DFT (r2SCAN) gives a (520)-oriented surface of cubic PtCaSi (No. 198) a surface energy of 1.30 J/m2.
DFT (r2SCAN) gives a (11-20)-oriented surface of trigonal GaZn3O3N (No. 156) a surface energy of 1.38 J/m2.
hybrid DFT (HSE06) predicts that VOCl (Pmmn) has a calculated band-gap energy of 3.03 eV. Experiment gives it an optical gap of 2.1 eV (roughly, at an unstated temperature, by optical absorption, on thin flakes).
DFT (r2SCAN) gives BaHgSe2 (Pmc21) an average volume per atom of 31.8 Å³ per atom. Measurements on it find a volume of 30.76 Å³/atom (153 K, diffraction).